Simulation summary

| compound | space group | case | measured | method | remark | result |
|---|---|---|---|---|---|---|
| tetragonal Zr5Ga3(411) surface | I4/mcm | - | - | r2SCAN | - | electron work function 3.79 eV |
| hexagonal La2Si3O9 | P6_3/m | - | - | r²SCAN0 | - | computed smallest direct gap 7.42 eV; crystal density 4.18 g cm⁻³; energy above the convex hull of competing phases 44 meV/atom |
| orthorhombic SrLa4Pt4H | P2_12_12_1 | nonmagnetic calculation | - | r2SCAN | - | ΔE_f -1.04 eV per atom |
| HgGaSbTe | R3m | (01-18) surface | - | r2SCAN | - | E_surf 0.33 J/m² |
| BiCoC3O3 | I41/amd | B on C's site | - | the study of a defect (r²SCAN+rVV10, along one configuration coordinate) | - | full width at half maximum of the defect emission at 300 K 0.41 eV; total Huang-Rhys (HR) factor of the defect centre 3.3 |
| triclinic InSb2Se | P-1 | - | - | DD-RSH-CAM with spin-orbit coupling | - | computed DD-RSH-CAM minimum direct gap minus fundamental gap 0.26 eV |
| monoclinic Ta2V3C4(101) surface | C2/m | - | - | r2SCAN | - | E_surf 2.09 J/m² |
| CaCu5-type ThNi5 | - | - | volume = 13.96 Å³/atom (diffraction) | r2SCAN | - | V/N 13.7 Å³/atom |
| pyrochlore Cd2Sb2O7 | - | - | - | derived from a search for surface states (r²SCAN) | may differ on a face or cut of like energy | semilocal E_g(surface)/E_g(bulk) 22 % |
| orthorhombic In4Se3 | Pnnm | - | band gap = 0.65 eV (approximate), band gap = 0.65 eV | HSEsol | - | computed smallest direct gap 0.66 eV; computed electronic band gap E_g with SOC included 0.63 eV; crystal density 6.06 g cm⁻³; energy above the convex hull of competing phases 26 meV/atom |
| orthorhombic GdIrGe | Pnma | - | - | r2SCAN | - | ΔE_f -0.95 eV per atom |
| TlGa31O48 | P1 | - | - | r²SCANh | - | computed electronic band gap E_g with SOC included 3.68 eV; crystal density 6.91 g cm⁻³; energy above the convex hull of competing phases 91 meV/atom |